Simulation summary

tetragonal HfAu2 in I4/mmm by vdW-DF2 → a-axis lattice constant 3.690 Å, unit cell dimension c 9.021 Å [experiment: a = 3.52 Å (MoSi2 type)]
calcium magnesium orthosilicate olivine by BLYP → a-axis lattice constant 11.306 Å, lattice constant b 6.463 Å, unit cell dimension c 4.898 Å [experiment: a = 11.11, b = 6.389, c = 4.828 Å (diffraction, on the paper's own axes)]
zinc-blende copper monofluoride by PET-MAD (a learned potential that was trained on r2SCAN), at its own relaxed structure and not DFT's → volume 13.6 Å3/atom
cubic europium hexaboride in Pm-3m by vdW-DF3-opt2 → formation energy per atom -0.49 eV atom⁻¹
monoclinic tetrahydroxydiborane in P21/c by HSEsol → volume 9.5 Å3/atom [experiment: volume = 8.98 Å³/atom (273 K, diffraction)]
orthorhombic lithium copper vanadate in Imma by r2SCAN+U → volume 10.2 Å3/atom [experiment: volume = 10.26 Å³/atom (diffraction)]
rhombohedral lithium nitrate in R-3c by B3LYP → formation energy per atom -0.94 eV atom⁻¹ [experiment: formation enthalpy = -1.0004 eV/atom (298 K)]
orthorhombic ZnSb in Pbca by B3LYP → volume 26.3 Å3/atom [experiment: volume = 24.41 Å³/atom (diffraction)]